Computed values

We ran PBE+U on MgNi5O8 [F-43m, no. 216] and found that its volume is 10 Å³/atom.
We ran PBE0@PBE on a sheet of Pt3TeS2Se3 and found that its theoretical smallest direct gap is 2.810 eV.
We ran PET-MAD-S 1.6 (machine-learned potential) on PtSi [P213] (remark: doubtful: the cell is unstable against strain in DFT) and found that its elastic constant C11 is -131.0 GPa, its elastic constant C12 is 319.4 GPa and its elastic constant C44 is -37.04 GPa.
When MnFeCo6 [P4/mmm, no. 123] is calculated with MACE-MPA-0 (machine-learned potential), the elastic constant C44 is 112.5 GPa.
When Mg2SnSiN4 [I-4, no. 82] is calculated with PET-OMat-S+D3(BJ) (machine-learned potential), the volume is 12 Å³/atom.
When GaAlN2 [R3m, no. 160] is calculated with HSE06@PBE, the theoretical band gap is 4.0 eV.
When PdNi3Sn4 [Pm] is calculated with DFT (PBEsol), the formation energy is -0.3 eV/atom.
Experiment gives ScCuS2 (P3m1) a band gap of 2.05 eV (powder, diffuse reflection spectroscopy). We ran HSE06 hybrid DFT on ScCuS2 [P3m1, no. 156] and found that its theoretical band gap is 2.0 eV.
In experiments on Mg0.5Zn0.5O (alloy), the band gap is 4.5 eV (film). We ran DFT (PBEsol) on MgZnO2 [R-3m] (-1.2% biaxial strain in the (0001) plane) and found that its theoretical band gap is 2.6 eV.
When Zn6MoWN8 [Pm, no. 6] ((010) plane strained biaxially by +0.5%) is calculated with r2SCAN meta-GGA, the lattice constant a is 5.337 Å, the lattice constant b is 6.484 Å, the lattice constant c is 5.667 Å, the density is 6.639 g/cm³, the mean distance to the nearest neighbour is 1.931 Å and the shortest distance from W to its first shell of neighbours is 1.867 Å.
We ran DFT-LDA on SbVSe4 [P-6m2] (+2% biaxial strain in the (0001) plane, other dimensions held) and found that its density of states within about 0.2 eV of the Fermi level is 0.501 states/eV per atom, its spin polarisation near the Fermi level is -23.48 % and its largest spin moment on one atom is 1.155 μB.
We ran DFT (PBE) on GeSi2N4 [Cc, no. 9] ((010) plane strained biaxially by -0.5%) and found that its volume is 10 Å³/atom.
When TiSiC2 [P3m1] is calculated with SevenNet-l3i5 (machine-learned potential) (remark: without LO-TO splitting), the highest zone-center phonon frequency is 766 cm-1.
When Sr2ZrGeO6 [Fm-3m, no. 225] is calculated with DFT (PBEsol), the volume is 12 Å³/atom.
In the lab, FeCoNi (alloy, Fm-3m) shows a bulk modulus of 177 GPa (from single-crystal sound velocities). When FeCoNi [P3m1] is calculated with MACE-MPA-0 (machine-learned potential), the bulk modulus is 163 GPa.
When an isolated sheet of gallium monotelluride (GaTe) is calculated with DFT (PBEsol), the ionization energy is 5.3 eV.